Q: What does BEEF-vdW, with its ensemble's spread give for rhombohedral SbI3?
A: The E_f is -0.36 eV/atom.
Measurements on it find a formation enthalpy of -100.4 kJ/mol (hexagonal, 298 K).

Task: estimate the rev-vdW-DF2 result for beryl (Be3Al2Si6O18).
Answer: volume 11.9 Å³/atom
In the lab, it shows a volume of 11.64 Å³/atom (diffraction).

Q: What does G₀W₀@PBE give for CsSmGeSe4 (P212121, orthorhombic) (using the r2SCAN-rVV10 relaxed structure) (remark: 4f levels left out)?
A: The theoretical smallest direct band-gap energy E_g,dir is 3.04 eV.
Experiment gives CsSmGeSe4 (P212121) a band gap of 2.2 eV.

Q: What does rev-vdW-DF2 give for D024 HfPd3 (P63/mmc, hexagonal)?
A: The E_f is -0.90 eV/atom.
When it is measured, the formation enthalpy is -0.917 eV per atom.